DFT results

* TiO2-II (Pbcn): HSE theoretical smallest direct gap 4.193 eV [measured: TiO2 (anatase, I41/amd): smallest direct gap 3.5 eV]
* Ge3Sn (P3m1), (11-20) surface, 6.2 Å film, hydrogen-capped: WC theoretical smallest direct gap 1.958 eV
* CdI2-type MgI2 (P-3m1), sheet, 2 layers: r2SCAN+D3(BJ) theoretical smallest direct gap 4.655 eV
* trigonal Ca2F6Pb (P-3m1): PBE0@PBE theoretical smallest direct gap 7.094 eV
* rhombohedral S3Se3Sn2Ti (R3), 2D sheet, layer count 3: HSE theoretical smallest direct gap 1.118 eV
* SrCaSTe (R3m), (11-20) surface, 6.6 Å film: PBE0@PBE theoretical smallest direct gap 2.829 eV
* orthorhombic Ge5Si(010) surface (Imm2), H-terminated 12.1 Å slab: HSE06@PBE theoretical smallest direct gap 1.548 eV
* rhombohedral CdMgSSe (R3m): r²SCAN theoretical smallest direct gap 1.928 eV
* rhombohedral AlBiO3 (R3c): HSE06@PBE theoretical smallest direct gap 4.039 eV
* MgZnSe2 (P3m1), (11-20) surface, 6.2 Å film: PBE0@PBE theoretical smallest direct gap 4.178 eV
* 2H-tin disulfide (P-3m1): DFT-LDA theoretical smallest direct gap 1.447 eV [measured: smallest direct gap 2.88 eV (CdI2 type, single crystal, forbidden direct transitions, optical absorption)]
* SnPb3Se2Te2 (C2/m), (100) surface, 7.2 Å film: GGA-PBEsol (remark: doubtful: the gap is so narrow that the bands may be crossed or inverted) theoretical smallest direct gap 0.067 eV
* trigonal SSeW (P-3m1), 2D sheet, layer count 4: PW91 theoretical smallest direct gap 1.766 eV [measured: SSeW (alloy, P63/mmc): optical gap 1.77 eV (1 layer, micro-photoluminescence peak)]
* orthorhombic MgO4Zn3(100) surface (Imm2), film thickness 6.9 Å: GGA-PBEsol theoretical smallest direct gap 1.349 eV [measured: Mg0.25Zn0.75O (alloy, wurtzite, P63mc): band gap 3.8 eV (film, 300 K, optical absorption)]
* Mg2CdZnO4 (P3m1): GGA-PBE theoretical smallest direct gap 0.987 eV
* orthorhombic InN5Sc4 (Immm): GGA-PBE theoretical smallest direct gap 0.810 eV
* wurtzite MgSe (P63mc), (10-10) surface, 11.0 Å film: HSE06@PBE theoretical smallest direct gap 3.589 eV [measured: bulk MgSe (zinc blende, F-43m): band gap 4.05 eV (300 K)]
* CaAl2Si2-type BaCd2As2 (P-3m1), (10-11) surface, 10.4 Å film: GGA-PBEsol theoretical smallest direct gap 0.331 eV [measured: bulk BaCd2As2 (CaAl2Si2-type trigonal, P-3m1): band gap 0.4 eV (ceramic, four-probe electrical resistivity versus temperature)]
* trigonal MgO2Zn(11-20) surface (P3m1), film thickness 4.9 Å: HSE06@PBE theoretical smallest direct gap 3.867 eV [measured: MgO2Zn (alloy, P63mc): band gap 4.5 eV (film)]
* chalcopyrite CuGaTe2 (I-42d), (110) surface, 8.5 Å film: WC theoretical smallest direct gap 1.216 eV [measured: bulk CuGaTe2 (I-42d): band gap 1.24 eV (at about 300 K)]
* tetragonal tin(IV) fluoride (I4/mmm), 2D sheet, layer count 3: r2SCAN+D3(BJ) theoretical smallest direct gap 4.568 eV
* trigonal HSi3 (P-3m1): GGA-PBEsol theoretical smallest direct gap 1.267 eV
* rock-salt PbS (Fm-3m), (001) surface, 8.8 Å film: HSE06@PBE theoretical smallest direct gap 1.378 eV [measured: bulk PbS (rocksalt, Fm-3m): smallest direct gap 0.41 eV (300 K, direct)]
* monoclinic HfS2Se2Ti (Pm), 2D sheet, 1 ML: rev-vdW-DF2 (remark: doubtful: the gap is so narrow that the bands may be crossed or inverted) theoretical smallest direct gap 0.197 eV
* trigonal C4Si3Ti (P3m1): HSE theoretical smallest direct gap 1.949 eV
* cubic gallium antimonide(110) surface, film thickness 17.1 Å: GGA-PBE theoretical smallest direct gap 0.738 eV [measured: bulk GaSb (ZnS type, F-43m): band gap 0.7 eV (298 K)]
* Bi3SbS3Te3 (Pm), sheet, 2 layers: PBE+D3(BJ) theoretical smallest direct gap 0.541 eV
* low cristobalite (silica), (100) facet, film thickness 7.6 Å: HSE06@PBE theoretical smallest direct gap 7.504 eV [measured: bulk SiO2 (P42/mnm): optical gap 8.75 eV (single crystal, 290 K, optical absorption threshold)]
* LiInO2 (I41/amd), (001) surface, 9.3 Å film: HSE06@PBE theoretical smallest direct gap 3.202 eV
* matlockite-type BaFI (P4/nmm): HSE06@PBE theoretical smallest direct gap 4.823 eV
* MgV2O6 (C2/m): PBE+U theoretical smallest direct gap 2.913 eV
* rhombohedral CsI2Rb(11-20) surface (R-3m), film thickness 13.5 Å: revPBE theoretical smallest direct gap 3.711 eV